crystal; symmetry; system; observed; theory; remark; calculated bandgap energy [eV]
NaLaVO4; P4/nmm; -2.25% uniaxial strain along [001], other dimensions held; -; hybrid DFT (HSE06); not the ground state; 2.42
SrMgSi3; I-4m2, No. 119; -; -; DFT (r2SCAN); -; 0.00
BaCaAu2P2; P-3m1, No. 164; on the lattice of BaCaAg2P2; -; hybrid DFT (HSE06); -; 0.00
Ga3PSb2; I-4m2; -; -; DFT (PBEsol); doubtful: the gap is so narrow that the bands may be crossed or inverted; 0.06
Ta3W4Ti; Pmm2, No. 25; -; -; r²SCAN+rVV10; -; 0.00
Hg3Cd2Se5; R3m; -; -; hybrid DFT (HSE06); -; 0.31
Zr2NbN3; Immm, No. 71; -; -; vdW-DF-C09; -; 0.00
TiZnBi; I4/mmm, No. 139; -; -; hybrid DFT (HSE06); -; 0.00
ordered Mg0.4Cd0.6S; R3m, No. 160; +0.75% biaxial strain in the (0001) plane; -; SCAN; -; 2.08
TaNbPt2S6Se2; Cm, No. 8; -4.5% biaxial strain in the (001) plane; -; HSE06+D3(BJ); -; 0.00
ordered Zr0.5Hf0.5Ru; Fm-3m, No. 225; -; -; hybrid DFT (HSE06); -; 0.00
ordered Cd0.8Hg0.2Te; R3m, No. 160; -; Cd0.8Hg0.2Te (alloy, F-43m): band gap = 1.05 eV (300 K, optical transmission); hybrid DFT (HSE06); -; 1.01